Compound	Space group	Case	Functional	Mean atomic volume [Å3/atom]	measured
cubic Ba$_{4}$O$_{3}$F	Pm$\bar{3}$m	-	DFT-PBEsol	20	-
monoclinic ZrPd$_{4}$Pt$_{4}$	Cm	-	DFT-PBEsol	15	-
B2 TiRu	Pm-3m	-4.5% uniaxial strain along [111]	DFT (LDA)	14	unstrained TiRu (Pm-3m): volume = 14.47 Å³/atom (diffraction)
rutile GeO$_{2}$	-	-	DFT-PBEsol	9	volume = 9.26 Å³/atom (diffraction)
orthorhombic ordered WSi$_{0.25}$Ge$_{1.75}$	Imm2	-	r²SCAN+SOC	15	-
hexagonal WPt$_{5}$	P$\bar{6}$2m	at 1.5 GPa	CHGNet 0.3.0 (machine-learned potential)	16	-
BaCa3Se4	P4/mmm	-	PET-MAD-S 1.6 (machine-learned potential)	29	-
trigonal AgRhS$_{2}$	P3m1	-	SevenNet-l3i5 (machine-learned potential)	19	-
monoclinic TeSe$_{2}$	C2/m	-1.5% biaxial strain in the (100) plane	PBEsol+D3(BJ)	28	-
tetragonal Ti$_{5}$WIn$_{2}$	I4/mmm	-	DFT-HSE06	18	-
cubic LaAgAlIn	F$\bar{4}$3m	-	MACE-MPA-0 (machine-learned potential)	23	-
In5As4Sb	R3m	at 0.5 GPa	r²SCAN+D4+SOC	29	-